Crystal  Symmetry  Case  experiment  Functional  Remark  Result
CaGe2F6  No. 58  -  -  PBE  -  atomic volume 25 Å^3/atom
MnNi2Pt  No. 123  -  -  r2SCAN with spin-orbit coupling in second variation  -  magnetocrystalline anisotropy constant K (r2SCAN) -0.64 MJ/m³; magnetocrystalline anisotropy energy per magnetic atom (r2SCAN) -0.067 meV; μ_orb of the most magnetic atom (r2SCAN) 0.010 Bohr magnetons
Mg6Bi2PN  Fm-3m  -  -  r2SCAN+rVV10  -  net magnetization 0.0 μ_B/atom
BaBeSi2Te6  P1  -  -  HSE06  -  calculated smallest direct gap 2.21 eV
K2NaInP2  Ibam  -  -  HSEsol  -  E_f -0.5 eV/atom
GdPtCu2Zn2  Cm  -  -  r2SCAN+rVV10  -  calculated bandgap energy 0.0 eV
NaMnF3  No. 74  -  NaMnF3 (Pnma): density 3.492 g/cm³ (X-ray density)  r2SCAN  -  theoretical density 3.46 g/cc; formation energy ΔE_cp relative to the most competing phases 16 meV per atom; cohesive energy per atom 4.31 eV/atom
AgCrSe2  No. 186  -  AgCrSe2 (R3m): ordered moment 2.55 μB (for Cr, powder neutron diffraction); AgCrSe2 (hexagonal delafossite-type, polar R3m): saturation moment per atom 0.7 μB (single crystal, in a saturating field, pulsed-field magnetization)  r2SCAN  the magnetic order is undecided  largest site-resolved magnetic moment 2.93 Bohr magnetons; J_s 0.41 T; energy gain of the FM state over the most stable alternative spin configuration 0.0 meV per magnetic atom
Li6BaNiO6  No. 166  -  -  PBE  -  E_f -1.7 eV/atom
SrZnOS  No. 186  -  -  r2SCAN  -  theoretical density 4.35 g/cc; formation energy ΔE_cp relative to the most competing phases -6 meV per atom
RbMnBi  P4/nmm  -  -  r2SCAN+rVV10  -  atomic volume 33 Å^3/atom
Cs3Ag4C16Cl7  No. 6  -  -  a learned potential, harmonic, on a structure that the potential relaxed and DFT didn't  -  lowest Γ-point optical phonon frequency from a machine-learned potential (negative if imaginary) 8 cm⁻¹; highest zone-centre mode wavenumber from an ML force field neglecting LO/TO splitting 1573 cm⁻¹; MLIP-predicted frequency of the softest cell-doubling mode (negative for an unstable mode) 3 cm⁻¹; largest imaginary phonon frequency from a machine-learning potential (given as negative, 0 if none) 0 cm⁻¹; maximum phonon frequency (machine-learning potential) 1620 cm⁻¹; ⟨ω_ph⟩ (ML potential) 544 cm⁻¹
Sr3Si2O7  No. 139  -  -  PBE  -  E_f -2.7 eV/atom
K4HgP2  No. 166  -  -  r2SCAN+D3  -  theoretical density 2.86 g/cc; formation energy ΔE_cp relative to the most competing phases -52 meV per atom
Cu2SiSe3  No. 44  -  -  HSE06 with spin-orbit coupling  -  calculated bandgap energy 0.5 eV
filled skutterudite LaOs4P12  -  -  -  r2SCAN  -  E_f -0.7 eV/atom
Rh4CuAl3  No. 229  -  -  r2SCAN  -  shear modulus G 108 GPa; Young's modulus 277 GPa
CsCuThSe3  No. 63  -  -  PBE  -  E_f -1.4 eV/atom
BiSbTeSe2  No. 160  -  BiSbTeSe2 (tetradymite solid solution, R-3m): band gap 0.3 eV (77 K, scanning tunneling spectroscopy)  r2SCAN+D3  -  calculated smallest direct gap 0.60 eV
LiMnO2  No. 8  -  LiMnO2 (Pmmn): ordered moment 3.69 μB (for Mn, at 11 K, by neutron diffraction, on a powder)  r2SCAN  -  largest site-resolved magnetic moment 3.19 Bohr magnetons; J_s 0.00 T; energy gain of the FM state over the most stable alternative spin configuration -85 meV per magnetic atom
defect stannite ZnIn2Se4  I-42m  -  ZnIn2Se4 (I-4): density 5.36 g/cm³ (direct experimental density, not x-ray)  r2SCAN+rVV10  -  theoretical density 5.38 g/cc; formation energy ΔE_cp relative to the most competing phases -18 meV per atom; cohesive energy per atom 3.28 eV/atom
RbCaFe4P4  No. 123  -  -  r2SCAN  -  theoretical density 4.43 g/cc; formation energy ΔE_cp relative to the most competing phases 9 meV per atom; cohesive energy per atom 4.11 eV/atom; total density of states (TDOS) at E_F 0.42 per eV per atom
Cs3AgTe  No. 156  -  -  HSE06  -  calculated bandgap energy 2.4 eV
MnICl  No. 31  -  -  r2SCAN+U+rVV10  -  theoretical density 4.36 g/cc; formation energy ΔE_cp relative to the most competing phases 80 meV per atom
Li2VSiO5  No. 129  -  -  r2SCAN+U  -  theoretical density 3.21 g/cc; formation energy ΔE_cp relative to the most competing phases -5 meV per atom
AgSbSe2F6  C2/c  -  -  r2SCAN  -  theoretical density 4.57 g/cc; formation energy ΔE_cp relative to the most competing phases -16 meV per atom; cohesive energy per atom 3.37 eV/atom
Li2FeAuAs2  P-4m2  -  -  r2SCAN  -  largest site-resolved magnetic moment 3.21 Bohr magnetons; J_s 0.00 T; energy gain of the FM state over the most stable alternative spin configuration -237 meV per magnetic atom
ZrTaAs  I4/mmm  -  -  r2SCAN  -  theoretical density 10.44 g/cc; formation energy ΔE_cp relative to the most competing phases 24 meV per atom; cohesive energy per atom 6.37 eV/atom; total density of states (TDOS) at E_F 0.45 per eV per atom
MgSnN2  No. 166  -  -  r2SCANh  -  E_f -0.4 eV/atom
NaHg2  No. 191  -  volume 23.58 Å³/atom (diffraction)  PBE  -  atomic volume 26 Å^3/atom
FeSbTe  No. 14  no spin  -  r2SCAN  -  E_f 0.0 eV/atom
Cs3PbBr5  No. 15  -  -  r2SCAN+rVV10  -  calculated bandgap energy 3.8 eV